Computed values

r2SCAN meta-GGA predicts that Sr3Ba3As2PBr3 (Cm, no. 8) (+3.6% biaxial strain in the (010) plane, other dimensions held) has an ε(0) of 15.2.
PET-OMat-S (machine-learned potential) predicts that Co2RuGeSi2 (P4mm, no. 99) has a B0 of 176 GPa.
r²SCAN+rVV10 predicts that V (Im-3m, no. 229) has an atomic volume of 13.2 A^3/atom. Experiment gives V (Im-3m) a volume of 13.82 Å³/atom (diffraction).
DFT (PBEsol) gives Bi3Zn4Ba2P (C222, no. 21) (remark: doubtful) a density of states N(E) averaged over approximately EF ± 0.2 eV of 0.236 states/eV per atom.
vdW-DF-cx predicts that Ga2AlZn3Y6 (Immm, no. 71) (+3.6% uniaxial strain along [001]) has a density of states N(E) averaged over approximately EF ± 0.4 eV of 0.658 states/eV per atom.
HSE06 hybrid DFT gives AlRhF6 (R-3, no. 148) a lowest ω_opt(Γ) (< 0 if imaginary) of 143.1 1/cm.
r²SCAN+D3(BJ) predicts that LuLa3O6 (P3m1, no. 156) (remark: without LO-TO splitting) has a top zone-centre optical mode of 556 1/cm.
r2SCAN meta-GGA gives MgPb2ZnTe4 (R3m) a computed smallest valence-to-conduction band gap at the same k-point of 1.327 eV.
vdW-DF3-opt1 predicts that CaICl (C2/m, no. 12) (remark: doubtful) has a CBM effective mass of 1.01 m₀.
HSE06 hybrid DFT gives Ag2Ni3La (Cmmm, no. 65) (on the lattice of LaNi3Cu2) a computed bandgap energy of 0.00 eV.
DFT (PBEsol) gives PdIn2 (Fm-3m) an enthalpy of formation of -0.41 eV per atom.
optPBE-vdW gives Zr2S (P63/mmc) a density of states N(E) averaged over approximately EF ± 0.2 eV of 0.454 states/eV per atom.